Computed values

Sn2Si3C5 in Cm, No. 8, uniaxially strained by +2.4% along [010] by DFT (PBE) -> lattice constant a 10.87 Å, lattice constant b 3.363 Å, lattice constant c 8.076 Å, density 4.944 g/cm³, mean distance to the nearest neighbour 1.958 Å, shortest distance from C to its first shell of neighbours 1.875 Å
Mo2S3Se in P21/m, No. 11, uniaxially strained by +1.5% along [010] by PBE+D3(BJ) -> longest distance from Se to its first shell of neighbours 2.528 Å, mean transverse strain -0.279 %
W4S5Se3 in Cm, No. 8, uniaxially strained by -1% along [001] by PET-MAD-S 1.6+D3(BJ) (machine-learned potential) -> volume 18.8 Å³/atom
Nb2O2F3 in C2/c, No. 15 by DFT (PBEsol) -> lattice constant a 12.93 Å, lattice constant b 5.160 Å, lattice constant c 5.693 Å, density 5.099 g/cm³, mean distance to the nearest neighbour 2.007 Å, β of the conventional cell 109.6 °; vs experiment: b = 5.161 Å (X-ray diffraction, on the paper's own axes)
PbCaSn2O6 in P4/mmm, No. 123 by MACE-MPA-0 (machine-learned potential) -> shear modulus (Hill average) 80.96 GPa, Young's modulus (Hill average) 205.6 GPa, elastic constant C11 274.9 GPa, elastic constant C12 86.95 GPa, elastic constant C13 84.75 GPa, elastic constant C33 275.5 GPa
CoPtNi2Si4 in Pm, No. 6, uniaxially strained by -0.8% along [100] by GFN1-xTB (tight binding) (remark: doubtful: it relaxed to a cell whose proportions differ from the given one's by over 8%) -> volume 14.0 Å³/atom
B4N3Sb in P-6m2 by PBE+D3(BJ) -> lowest optical phonon at the zone centre (negative if imaginary) -600.2 cm⁻¹
NaAgBr2 in P4/mmm, No. 123, same cell size and shape as NaAgCl2 by DFT (PBEsol) -> lowest optical phonon at the zone centre (negative if imaginary) 19.25 cm⁻¹, mean electronic relative permittivity 5.099, long-wavelength refractive index (mean over directions) 2.258, birefringence (extraordinary less ordinary index) 0.007
spinel Sc2MnS4, uniaxially strained by -0.8% along [001] by PW91 -> largest spin moment on one atom 4.486 μB; vs experiment: unstrained Sc2MnS4 (cubic spinel, Fd-3m): ordered moment 5.27 μB (single crystal, for Mn, 1.38 K, single-crystal neutron diffraction refinement)
FeCo2Pt in Pmmm, No. 47 by DFT (PBE) -> density of states within about 0.2 eV of the Fermi level 0.974 states/eV per atom, mean Fermi velocity 2.988 10⁵ m/s, spin polarisation near the Fermi level -58.32 %, largest spin moment on one atom 2.655 μB
CuPbO2 in P4mm, at 3 GPa by DFT (PBE) -> mean Fermi velocity 4.614 10⁵ m/s
MgZn4O5 in P3m1, No. 156, under biaxial strain of +1% in the (0001) plane by DFT (PBEsol) -> volume 12.0 Å³/atom